DFT results

Within hybrid DFT (HSE06), TaMn4Au [F-43m] is found to have a density of states within about 0.2 eV of the Fermi energy of 0.361 states/eV per atom, a spin polarisation in the vicinity of the Fermi level of 34.72 % and a highest spin moment of any atom of 4.053 μ_B.
Within hybrid DFT (HSE06), corundum-type Mg$_4$Ta$_2$O$_9$ [P$\bar{3}$c1] (+0.75% equibiaxial strain in (0001)) is found to have a lattice constant a of 5.192 angstrom, a unit-cell edge length c of 13.97 angstrom, a mass per unit volume of 6.143 g/cm³, a mean nearest-neighbour distance of 1.971 angstrom, a shortest bond length from Ta to its first coordination sphere of 1.902 angstrom and a longest Ta bond length in the first coordination shell of 2.114 angstrom. In the lab, unstrained Mg4Ta2O9 (P-3c1) shows a = 5.161, c = 14.043 Å.
Within optB88-vdW, Ca$_2$ZnNSb [P2$_1$/m] (-0.5% equibiaxial strain in (100)) is found to have a computed smallest valence-to-conduction band gap at the same k-point of 0.785 eV.
C$_4$H$_5$BrN$_2$O [P$\bar{1}$] (under an applied pressure of 4 GPa) was studied in r2SCAN+D3(BJ) (remark: without LO-TO splitting), where its highest Γ-point phonon frequency equals 3628 1/cm.